First-principles data

Q: What does r²SCAN+D3(BJ) give for ordered In0.5Ga0.5P0.5As0.5 [P3m1]?
A: The calculated minimum vertical band gap is 0.534 eV.

Q: What does DFT-PBEsol give for the sodium tantalum oxide (100) surface [Cmcm] (thickness t = 3.6 Å)?
A: The IP is 6.52 eV.

Task: estimate the DFT-PBEsol result for a Si_Ga center in YScGaN3 [P3m1] (1 of 4 replaced).
Answer: substitutional energy -0.37 eV

Task: estimate the MACE-MPA-0 (machine-learned potential) result for TaW2Mo3 [Cmm2].
Answer: lowest q = 0 optical phonon frequency ν_opt (minus sign if imaginary) 66.21 cm^-1

Q: What does DFT-PBEsol give for the (110) surface of rock-salt ZrN [Fm-3m] (11.4 Å film) (remark: doubtful: it includes the strain energy of another functional's geometry)?
A: The specific surface energy is 2.85 J m-2.

Q: What does AM05 give for silver subfluoride (Ag2F) [P-3m1]?
A: The near-Fermi-level density of states (DOS, window half-width ≈ 0.4 eV) is 0.127 states/eV per atom.

Q: What does SevenNet-0 (machine-learned potential) give for a V_O⁰ center (site 5 of 6) in SnSiGeO6 [P1] (vs. pure elements, 27 atoms/cell)?
A: The energy of formation is 4.40 eV.

Q: What does DFT-PBEsol give for a Hf_Ti center (next to 3 C and 3 N) in Ti3CN2 [P-3m1] (1 of 12 replaced)?
A: The cell parameter a is 3.017 Å, the lattice parameter c is 7.389 Å, the ⟨dNN⟩ (dopant site, 6-fold coordination) is 2.186 Å and the volume change per atom is 2.142 %.

Task: estimate the rev-vdW-DF2 result for InAlSeTe [P3m1].
Answer: cell parameter a 4.056 Å and lattice parameter c 17.22 Å

Task: estimate the DFT-PBEsol result for the chalcopyrite silver indium diselenide (110) surface [I-42d] (thickness t = 13.1 Å).
Answer: EA 4.63 eV

Q: What does DFT-PBEsol give for VMoC2 [R-3m]?
A: The cell parameter a is 2.987 Å, the lattice parameter c is 14.70 Å, the calculated density is 7.497 g/cm^3, the mean NN distance is 2.097 Å and the min. internuclear distance is 2.078 Å.

Task: estimate the DFT-PBE result for the (100) surface of ZrTiGeSi3 [C2] (8.6 Å film).
Answer: work function 4.03 eV

Q: What does PET-OMAD-S (machine-learned potential) give for the (010) surface of CuInTe2 [C2/m] (8.3 Å film)?
A: The specific surface energy is 0.44 J m-2.

Q: What does DFT (LDA) give for a V_Cu⁰ center in ordered CuGa0.5Al0.5O2 [C2/m] (32-atom simulation cell, +2.4% equibiaxial strain parallel to (10-10)) (remark: doubtful)?
A: The net μ_spin per cell is 0.002 μB and the highest spin moment of any atom is 0.001 μB.

Q: What does DFT (r2SCAN) give for a Co_Ni⁰ center (next to 4 Fe and 8 Ni) in FeCoNi6 [P4/mmm] (supercell of 32 atoms)?
A: The near-Fermi-level density of states (DOS, window half-width ≈ 0.4 eV) is 0.793 states/eV per atom, the spin polarisation of the electronic states near the Fermi level is -66.20 %, the net μ_spin per cell is 38.28 μB and the highest spin moment of any atom is 3.120 μB.

Q: What does HSEsol give for YGaSc3N5 [Cm] (remark: doubtful: it includes the strain energy of another functional's geometry)?
A: The E_mix (ref. Y2Sc3N5 and Ga2Sc3N5, both C2/m) is 24.58 meV per atom.

Q: What does hybrid DFT (HSE06) give for Al2B2N2AsP [Pmm2] (remark: doubtful: it includes the strain energy of another functional's geometry)?
A: The E_mix (ref. AlBNAs and AlBNP, both P-6m2) is -4.106 meV per atom.

Task: estimate the DFT-PBEsol result for a V_Si⁰ center (site 1 of 6) in ordered Sn0.4Si0.6 [Cm] (supercell of 30 atoms).
Answer: mean outward displacement of first-shell atoms from the defect site -0.453 Å and max. displacement of host atoms 1.978 Å

Task: estimate the PBE+D3(BJ) result for CrNbS4 [Cm].
Answer: cell parameter a 11.70 Å, unit cell dimension b 3.186 Å, lattice parameter c 5.494 Å, calculated density 4.484 g/cm^3, mean NN distance 2.335 Å and conventional unit-cell parameter β 99.05 °

Q: What does DFT-PBEsol give for a Zn_Cu center in TiCuAl4 [I4/mmm] (1 of 4 replaced) (remark: doubtful)?
A: The near-Fermi-level density of states (DOS, window half-width ≈ 0.4 eV) is 0.699 states/eV per atom.

Task: estimate the r²SCAN+rVV10 result for 1T-SnSe2 [P-3m1] (remark: doubtful: it includes the strain energy of another functional's geometry).
Answer: formation enthalpy -0.43 eV atom⁻¹
Measurements on it find a formation enthalpy of -121.34 kJ/mol.

Q: What does SevenNet-0 (machine-learned potential) give for Ta2O5 [Pmmn]?
A: The volume per atom is 14.2 Å³ per atom.
As measured, Ta2O5 (Pmmm) has a volume of 12.73 Å³/atom (diffraction).

Q: What does DFT-PBE give for a V_Si⁰ center in ordered Si0.5Ge0.5 [P3m1] (supercell of 36 atoms) (remark: doubtful)?
A: The net μ_spin per cell is 0.155 μB and the highest spin moment of any atom is 0.018 μB.

Q: What does DFT (LDA) give for Ba2MnO3 [C2/c] (remark: not the ground state)?
A: The highest spin moment of any atom is 4.172 μB.

Q: What does PET-MAD-S 1.6 (machine-learned potential) give for Mg9Te8S [Cm] (close pair)?
A: The binding energy Eb of the defect pair (negative for attraction) is -0.011 eV.

Q: What does DFT-PBEsol give for a Zn_Ga center (site 1 of 2) in ordered Ga0.5Al0.5As [C2] (11.1% Zn substitution)?
A: The calculated largest energy gap near the Fermi level is 0.839 eV and the calculated energy gap between occupied and unoccupied states is 0.000 eV.

Task: estimate the MACE-MPA-0 (machine-learned potential) result for HfNi2GaAs [I4mm].
Answer: C44 50.41 GPa

Q: What does HSEsol give for the (11-20) surface of MgSnSSe [R3m] (7.8 Å film)?
A: The calculated minimum vertical band gap is 1.957 eV.

Task: estimate the PET-OMat-S (machine-learned potential) result for a S_Se⁰ center (site 1 of 2) in ordered PbS0.125Se0.375Te0.5 [C2/m] (vs. pure elements, 32 atoms/cell).
Answer: energy of formation 0.10 eV

Task: estimate the DFT (LDA) result for CsTlF3 [Fm-3m].
Answer: cell parameter a 9.306 Å, calculated density 6.498 g/cm^3, mean NN distance 2.413 Å and Tl–neighbour distance averaged over the 6 closest atoms 2.327 Å
When it is measured, a = 9.545 Å (synchrotron powder XRD).

Task: estimate the DFT (r2SCAN) result for bismuth oxytelluride [I4/mmm].
Answer: formation enthalpy -0.95 eV atom⁻¹

Q: What does DFT-PBEsol give for the CoNi2Al3 (100) surface [Cmmm] (thickness t = 4.0 Å)?
A: The work function is 4.79 eV.